Computed values

Crystal; Space group; System; Functional; Average volume per atom [Å³/atom]; observed
InGaAl₂O₆; R3; 2 GPa; PET-OMat-S (machine-learned potential); 10; -
NbVO₅; Cm; -; PBE+U; 14; -
Fe2CoNi; P4/mmm; +0.5% biaxial strain in the (001) plane; MEAM (force field); 11; -
tetragonal perovskite LaLiTi₂O₆; -; -; r²SCAN+D3(BJ); 11; -
Cs₂NaAuCl₆; I4/mmm; under biaxial strain of +1.2% in the (110) plane; PBE+D3(BJ); 31; -
In2Sn2O7; Fd-3m; -; DFT-PBE; 13; -
Nb; Im-3m; at 4 GPa; MACE-MPA-0 (machine-learned potential); 18; Nb (Im-3m) at ambient pressure: volume 18.07 Å³/atom (diffraction)
HfSn₅O₆; P-6; -; PET-OMat-S (machine-learned potential); 17; -